ordered WS1.25Se0.75 [Pm], under biaxial strain of +3% in the (001) plane
functional: r2SCAN+D3(BJ)
hole mass (harmonic mean over directions): 0.621 m_e
energy relative to the unstrained cell: 27.92 meV/atom
mean in-plane stress, positive in tension: 7.595 GPa

ordered Ga0.6Al0.4N [I-4m2]
functional: DFT (r2SCAN)
hole mass (harmonic mean over directions): 0.538 m_e

strontium titanium tin oxide Sr3Ti2SnO9 [P4/mmm], uniaxial strain ε = -2.4% along [100]
functional: DFT (PBE)
remark: doubtful
hole mass (harmonic mean over directions): 1.181 m_e

copper indium gallium oxide Cu2InGaO4 [P-3m1]
functional: DFT (r2SCAN)
remark: doubtful
hole mass (harmonic mean over directions): 2.984 m_e

ZrTeO4 [Cmmm]
functional: DFT (PBE)
remark: doubtful
hole mass (harmonic mean over directions): 2.139 m_e

GaO4P [Pnma]
functional: DFT (PBEsol)
remark: doubtful: two programs disagree under PBEsol
hole mass (harmonic mean over directions): 1.865 m_e

GeHfO4 [Cmmm]
functional: DFT (PBEsol)
hole mass (harmonic mean over directions): 1.659 m_e
shear modulus (Hill average): 115.8 GPa
Young's modulus (Hill average): 297.1 GPa
Poisson's ratio (Hill average): 0.283
longitudinal speed of sound in a polycrystal: 6.921 km/s

BrNaPSc [R3m]
functional: DFT (PBE)
remark: doubtful
hole mass (harmonic mean over directions): 1.822 m_e

Ga3AlAs4 [P3m1]
functional: DFT-LDA
hole mass (harmonic mean over directions): 0.129 m_e

2H-Se2W, under biaxial strain of +0.75% in the (0001) plane
functional: DFT (r2SCAN)
hole mass (harmonic mean over directions): 0.799 m_e
observed: Se2W (monolayer, P63/mmc): hole mass = 0.45 m_e (monolayer, temperature dependence of Shubnikov-de Haas oscillation amplitude)

In2Al2As3Sb [Pm]
functional: DFT (PBEsol)
remark: doubtful
hole mass (harmonic mean over directions): 0.089 m_e

SSeTe2Zn4 [Pm]
functional: DFT (PBE)
hole mass (harmonic mean over directions): 0.183 m_e

hexagonal GaP
functional: DFT (PBEsol)
hole mass (harmonic mean over directions): 0.257 m_e
observed: GaP (sphalerite, F-43m): hole mass = 0.67 m_e

Ag2KPS4 [I-42m], at a pressure of 6 GPa
functional: DFT-LDA
hole mass (harmonic mean over directions): 0.368 m_e

Na3Li3CdBr8 [C2/m]
functional: PW91
remark: doubtful
hole mass (harmonic mean over directions): 1.545 m_e

GaIn2BN4 [P3m1]
functional: DFT (PBEsol)
hole mass (harmonic mean over directions): 0.258 m_e

hafnium zirconium titanium sulfide HfZrTi2S8 [Pm]
functional: DFT (PBE)
remark: doubtful
hole mass (harmonic mean over directions): 0.512 m_e

GeO8Si2Sn [C2], under biaxial strain of +2.4% in the (100) plane
functional: DFT (PBE)
remark: doubtful
hole mass (harmonic mean over directions): 3.663 m_e

Sr2TiPbO6 [I4/m]
functional: vdW-DF2
remark: doubtful
hole mass (harmonic mean over directions): 2.525 m_e

ordered Mg0.4Zn0.6O [Imm2], under biaxial strain of -2.25% in the (001) plane
functional: DFT-LDA
remark: doubtful
hole mass (harmonic mean over directions): 0.784 m_e

paraelectric LiNbO3 [R-3c], at a pressure of 12 GPa
functional: DFT (PBEsol)
hole mass (harmonic mean over directions): 0.776 m_e

GeSi5N8 [I-4], +3% biaxial strain in the (001) plane
functional: GFN1-xTB (tight binding)
remark: doubtful
hole mass (harmonic mean over directions): 2.607 m_e

AgAsHgS3 [Cc]
functional: r2SCAN+D3(BJ)
hole mass (harmonic mean over directions): 0.902 m_e

HfZrTi2O8 [C222]
functional: DFT (PBE)
remark: doubtful
hole mass (harmonic mean over directions): 2.728 m_e

barium strontium tin oxide BaSr2Sn3O9 [P-3m1]
functional: DFT (PBEsol)
remark: doubtful
hole mass (harmonic mean over directions): 0.984 m_e

HfSi2O6 [C2]
functional: DFT (PBE)
remark: doubtful
hole mass (harmonic mean over directions): 3.810 m_e

magnesium cadmium zinc selenide Mg2CdZnSe4 [Pm]
functional: DFT (PBE)
hole mass (harmonic mean over directions): 0.384 m_e
shear modulus (Hill average): 17.24 GPa
Young's modulus (Hill average): 46.09 GPa

AlAs2Ga2P [Imm2], under biaxial strain of +1% in the (001) plane
functional: DFT (PBE)
hole mass (harmonic mean over directions): 0.162 m_e
energy relative to the unstrained cell: 1.494 meV/atom
mean in-plane stress, positive in tension: 1.109 GPa

magnesium hafnium titanium oxide Mg2HfTiO6 [Pmm2]
functional: DFT (r2SCAN)
remark: doubtful
hole mass (harmonic mean over directions): 1.671 m_e

ScPb2TaO6 [C2/m]
functional: mBJ
hole mass (harmonic mean over directions): 0.819 m_e

SnGe2SiO8 [C2/m], -1.5% biaxial strain in the (001) plane
functional: r2SCAN+D3(BJ)
hole mass (harmonic mean over directions): 1.417 m_e

indium sulfide InS [C2/m], under biaxial strain of -0.5% in the (001) plane
functional: rev-vdW-DF2
hole mass (harmonic mean over directions): 0.323 m_e